compound	space group	case	functional	cell volume per atom [Å^3/atom]	lab value
BeHg4Se5	I-4	+1.6% biaxial strain in the (100) plane	PET-OMat-S (machine-learned potential)	27.8	-
keatite (SiO2)	-	+1.5% [001] uniaxial strain	PBEsol	14.5	unstrained SiO2 (P43212): volume 13.22 Å³/atom (293 K, diffraction)
CaBaPBr	R-3m	-	r2SCAN	34.1	-
Ti3MoSi4	Pmmm	-3% biaxial strain in the (001) plane	r2SCAN	14.0	-
C6N6O3	P2_1/c	under an applied pressure of 4 GPa	rVV10	10.9	C6N6O3 (P21/c) at ambient pressure: volume 13.90 Å³/atom (293 K, diffraction)
Cs2Li2RhO4	Immm	+3% biaxial strain in the (001) plane	r2SCAN	16.9	-
Mg2C	Fm-3m	-2% [111] uniaxial strain	SCAN+rVV10	13.0	-
Al2CuAgS4	I-42m	-	PBEsol	19.3	-
In6NiCuPd4	I4/mmm	-	SevenNet-0 (machine-learned potential)	17.5	-
TiSi2-type Al2Ru	-	(001) plane strained biaxially by -1%	PET-OMAD-S (machine-learned potential)	13.5	-
CdRu2P	Cmcm	-	r2SCAN	15.3	-
In3Al3Sb4As2	P3m1	-	SG4	29.5	-
Al2In4NAs5	P3m1	(0001) plane strained biaxially by -3%	PBEsol	23.1	-
Cd2SnPbP3Bi	P1	-	r2SCAN	28.9	-
ZnGaCuPt	F-43m	-	HSE06	14.0	-
AsSb5	Cm	(001) plane strained biaxially by -2.4%	r2SCAN+D3(BJ)	31.0	-